Calculations on Cu3N (space group Pm-3m) (-2.4% uniaxial strain along [001]) with PET-MAD-S 1.6 (machine-learned potential) (remark: without LO-TO splitting) yield a highest phonon wavenumber at q = 0 (without LO–TO splitting) of 780 cm^-1. Experiment gives Cu3N (cubic anti-ReO3, Pm-3m) a highest zone-centre phonon of 629.1 cm⁻¹ (film, FTIR reflectivity and transmissivity).

With PET-OMat-S (machine-learned potential), we obtain for β-moly disilicide ((0001) biaxial strain, ε = +3%) a strain energy of 24.23 meV/atom and a mean in-plane stress σ$_∥$ (positive = tensile) of 8.872 GPa.

With rev-vdW-DF2, we obtain for CrVSe$_2$Te$_2$ (space group P$\bar{6}$m2) ((0001) biaxial strain, ε = -1.5%) a calculated electronic band gap of 0.00 eV.

With HSE06@PBE, we obtain for BaGa$_2$As$_2$ (space group P2$_1$/c) ((010) biaxial strain, ε = -4.5%) a calculated electronic band gap of 1.53 eV.

Calculations on aluminum orthotantalate (space group P$\bar{4}$m2) with GW (G0W0 from PBE) yield a calculated electronic band gap of 4.64 eV.

Calculations on BaHg (space group Pm$\bar{3}$m) with DFT (PBEsol) (remark: without LO-TO splitting) yield a highest phonon wavenumber at q = 0 (without LO–TO splitting) of 76 cm^-1.

Calculations on platinum monobismuthide (space group P6$_3$/mmc) (in the unit cell of PtSn) with DFT (PBE) (remark: without LO-TO splitting) yield a highest phonon wavenumber at q = 0 (without LO–TO splitting) of 186 cm^-1.

With PW91, we obtain for TaVN2 (space group P-6) an average DOS within approximately ±0.4 eV of the Fermi level of 0.247 states/eV per atom.

With r2SCAN+D3(BJ), we obtain for Cu$_4$Cl$_3$Br (space group P3m1) (remark: doubtful: it includes the strain energy of another functional's geometry) a ΔE$_f$ of -0.50 eV atom⁻¹.

Calculations on PbGe3 (space group Cm) with MACE-MPA-0 (machine-learned potential) (remark: without LO-TO splitting) yield a highest phonon wavenumber at q = 0 (without LO–TO splitting) of 252 cm^-1.

With r2SCAN meta-GGA, we obtain for ZrTi$_2$TaSi$_8$ (space group Pmm2) an average DOS within approximately ±0.4 eV of the Fermi level of 0.334 states/eV per atom.

With PBE+U, we obtain for Sr$_2$CaMn$_3$O$_9$ (space group Fmm2) a ΔE$_f$ of -2.46 eV atom⁻¹.

Calculations on ZrHfO$_4$ (space group P2$_1$) with DFT (PBEsol) yield a density ρ of 8.043 g/cm^3, a mean distance to the closest neighbouring atom of 2.076 Å, an a-axis lattice constant of 5.106 Å, a unit-cell parameter b of 5.190 Å, a c of 5.273 Å and an angle β between the conventional lattice vectors a and c of 99.59 deg.

With LAK, we obtain for InAlN2 (space group Pna21) (remark: doubtful: it includes the strain energy of another functional's geometry) a ΔE$_f$ of -0.88 eV atom⁻¹.

With PBE+D3(BJ), we obtain for Hf2S3Se (space group P3m1) a bulk elastic modulus of 38 GPa.

Calculations on gamma-trisilicon tetranitride with SevenNet-l3i5+D3(BJ) (machine-learned potential) yield an atomic volume of 8.3 Å3/atom. When Si3N4 (P63/m) is measured, the volume is 10.40 Å³/atom (295 K, diffraction).